Calculated properties

hexagonal SnTi2 (P63/mmc, no. 194), (0001) in-plane biaxial strain of +3% by HSE12 → volume per atom 18.7 Å3/atom [measured: unstrained SnTi2 (P63/mmc): volume 17.81 Å³/atom (diffraction)]
rhombohedral Cu3PtCa2 (R-3m, no. 166) by r2SCAN meta-GGA → basal-plane resistivity due to electron-phonon scattering at 300 K 25.15 micro-ohm cm, c-axis electron-phonon resistivity at 300 K 23.37 micro-ohm cm, EPC constant λ 0.334, 300 K electron mean free path 8.102 nm
monoclinic AgYSe2 (C2/m, no. 12) by PET-OMAD-S (machine-learned potential) → E_f -1.21 eV per atom
tetragonal NiPtMo2 (P4/mmm, no. 123) by r2SCAN meta-GGA → D_calc 13.14 g cm⁻³, mean nearest-neighbour (NN) spacing 2.638 angstrom, lattice parameter a 3.731 angstrom, c-axis lattice parameter 4.047 angstrom, mean bond length between the Pt site and its 12 nearest neighbours 2.714 angstrom
monoclinic V3WSi3Ge (Pm, no. 6) by DFT (PBEsol) → K0 189 GPa
rhombohedral TlCdAs3O6 (R3, no. 146) by DFT (PBEsol) → Voigt–Reuss–Hill shear modulus 10.59 GPa, polycrystalline Young's modulus (Hill) 27.84 GPa, elastic stiffness coefficient c11 36.72 GPa, elastic stiffness coefficient c12 19.91 GPa, elastic stiffness coefficient c13 17.40 GPa
rhombohedral Sn2AlCuO6 (R3, no. 146), at 4 gigapascals by r2SCAN meta-GGA (remark: without LO-TO splitting) → highest-frequency Γ mode without LO–TO splitting 696 1/cm
trigonal Ga7InSe6S2 (P3m1, no. 156), -1% [11-20] uniaxial strain by r2SCAN+D3(BJ) → average transverse strain 0.215 %
Hf2SiC (P63/mmc), on the lattice of Hf2SiN by r2SCAN meta-GGA → mean nearest-neighbour (NN) spacing 2.373 angstrom, mean bond length between the C site and its 6 nearest neighbours 2.245 angstrom
hcp elemental magnesium, -2.4% [11-20] uniaxial strain by HSE06 hybrid DFT → calculated VBM–CBM gap 0.00 eV [measured: unstrained Mg (hex, P63/mmc): band gap 0 eV (a metal, no gap)]
monoclinic Si3CN4 (Pm, no. 6) by DFT (PBEsol) → K0 145 GPa
Cu3Ti-type SnCu3, (001) plane strained biaxially by +1.6%, remaining dimensions unchanged by optB86b-vdW → calculated VBM–CBM gap 0.00 eV [measured: unstrained SnCu3 (Cmcm): band gap 0 eV (metallic, no gap)]